Crystal & Symmetry & Functional & Average volume per atom [Å³ per atom] & experiment \\
\hline
Na2MgSi5O12 & C2 & r2SCAN meta-GGA & 10.1 & Na2MgSi5O12 (P2/c): volume = 10.20 Å³/atom (diffraction) \\
CaCu6O8 & Pm-3 & r2SCAN meta-GGA & 10.5 & - \\
RbAg2NbS4 & C2/m & r2SCAN meta-GGA & 27.2 & - \\
BAsO4 & C2221 & r2SCAN meta-GGA & 11.1 & BAsO4 (P3121): volume = 10.25 Å³/atom (diffraction) \\